Sc7In in Fm-3m, neutral Sc vacancy (next to 12 Sc), 32-atom cell; r2SCAN meta-GGA; density of states within about 0.4 eV of the Fermi level 1.555 states/eV per atom
powellite (CaMoO4), Ti atom occupying a Mo lattice site, substituted fraction x = 1/8; SCAN+rVV10; net spin moment of the cell 2 μB; largest spin moment on one atom 0.363 μB
tetragonal Ag5Zr in P4/mmm, #123, (110)-oriented surface, film thickness 4.1 Å; DFT (PBEsol); work function 4.15 eV
tetragonal LaO4Sc2 in I4_1/amd, #141; r2SCAN meta-GGA; density of states within about 0.4 eV of the Fermi level 0.409 states/eV per atom
ScNi3Ga2 in P63/mmc; MACE-MPA-0 (machine-learned potential) (remark: without LO-TO splitting); highest zone-center phonon 229 cm-1
trigonal Se10Sn2TaTi2 in P3m1, #156, neutral Ti vacancy (site 1 of 2), 45-site supercell, all Δμ = 0 relative to the elemental phases; optB88-vdW (remark: doubtful: it includes the strain energy of another functional's geometry); formation energy 5.04 eV
monoclinic Al3In4Sb7 in Cm, #8, neutral Al vacancy (site 1 of 3), 42-atom supercell; r2SCAN meta-GGA; mean outward shift of the defect site's first shell of neighbours -0.256 Å; largest shift of a host atom 0.305 Å
ε-InSe in P-6m2, Pt substituting for Se (site 1 of 2), 1 in 16; DD-RSH-CAM; calculated widest gap near the Fermi level 1.538 eV; calculated gap between filled and empty levels 1.538 eV [observed: undoped InSe (P-6m2): band gap 1.31 eV (4 K, near-band-edge photoluminescence peak)]
tetragonal AsCu2NiS4 in I-42m, #121, Zn atom occupying a Cu lattice site, substituted fraction x = 1/8; r2SCAN meta-GGA; density of states within about 0.4 eV of the Fermi level 0.516 states/eV per atom
WRuCu2Al6 in Amm2, neutral Ru-on-Al antisite (site 3 of 6), 30-atom cell, from the pure elements; PET-MAD-S 1.6 (machine-learned potential); formation energy -0.35 eV
CoNi2Al2, (001) film, about 7 Å thick (on the ordered crystal's own axes), with Ag for the outermost Ni; r2SCAN meta-GGA; work function 4.35 eV
NbCrN in P4/nmm, (101) surface, 8.3 Å film; r²SCAN+rVV10; density of states within about 0.2 eV of the Fermi level 0.630 states/eV per atom
orthorhombic As2In4NP in Pmm2, #25, Sb atom occupying a P lattice site, substituted fraction x = 1/4; r2SCAN meta-GGA; substitution energy 0.45 eV
monoclinic Al4Cu2Ti3 in C2/m, #12, (110)-oriented surface, film thickness 11.2 Å; HISS; density of states within about 0.2 eV of the Fermi level 0.386 states/eV per atom
monoclinic Pt4Sr3Y2 in C2/m, #12; DFT (PBEsol); density of states within about 0.4 eV of the Fermi level 0.566 states/eV per atom
rhombohedral Mo6V in R-3m, #166, neutral vanadium vacancy, 28-atom supercell; r2SCAN meta-GGA; mean outward shift of the defect site's first shell of neighbours 0.000 Å; largest shift of a host atom 0.019 Å
Te2PtS6 in C2/m; rev-vdW-DF2; formation energy -0.17 eV/atom
tetragonal ordered Mg0.2Hg0.4Zn0.4Se in I-4m2, #119, (100)-oriented surface, film thickness 6.2 Å; r2SCAN meta-GGA; calculated band gap 1.49 eV
tetragonal Al2Ir2MnNiZr2 in P-4m2, #115, neutral Ir vacancy (site 2 of 2), 32-atom supercell; r2SCAN meta-GGA (remark: doubtful: the cells may be in different spin or electronic states, so their differences needn't come from the stated change); density of states within about 0.4 eV of the Fermi level 0.598 states/eV per atom; net spin moment of the cell 10.87 μB
tetragonal ordered Hf0.5Zr0.5O2 in I4_1/a, #88, neutral H interstitial defect, 24-atom supercell; DFT (PBEsol); calculated widest gap near the Fermi level 3.822 eV; calculated gap between filled and empty levels 0.000 eV
monoclinic Sb2Sr in P2_1/m, #11, (010)-oriented surface, film thickness 8.7 Å; HSE06 hybrid DFT (remark: doubtful: it includes the strain energy of another functional's geometry); surface energy 0.49 J/m2
YHf2Ni9 in C2/m, neutral Ni vacancy (site 2 of 3), 36-atom cell; r2SCAN meta-GGA; mean outward shift of the defect site's first shell of neighbours 0.018 Å; largest shift of a host atom 0.191 Å
Ba2CaBiO6 in R-3, Na substituting for Ca, 1 in 4; r2SCAN meta-GGA; substitution energy 5.43 eV
Cu2Sb-type AlGeMn, As atom occupying a Ge lattice site, substituted fraction x = 1/8; PET-OMat-S (machine-learned potential); substitution energy -0.01 eV